According to rigid-ion Morse (force field), Ba2SrTi3O9 (space group Amm2) (remark: doubtful; without LO-TO splitting) has a highest zone-center phonon of 694 cm⁻¹.

According to MACE-MPA-0 (machine-learned potential), tetragonal Ba2AlNbO6 (barium aluminum niobium oxide) (space group P4/mmm) (remark: without LO-TO splitting) has a highest zone-center phonon of 631 cm⁻¹.

Experimentally, CrN (Fm-3m) has a highest zone-centre phonon of 403 cm⁻¹ (film, 300 K, far-infrared ellipsometry). At the SevenNet-l3i5 (machine-learned potential) level, hexagonal CrN (chromium nitride) (space group P-6m2) (remark: without LO-TO splitting) shows a highest zone-center phonon of 374 cm⁻¹.

According to GGA-PBEsol, rhombohedral KS3Cl (space group R3m) (remark: without LO-TO splitting) has a highest zone-center phonon of 528 cm⁻¹.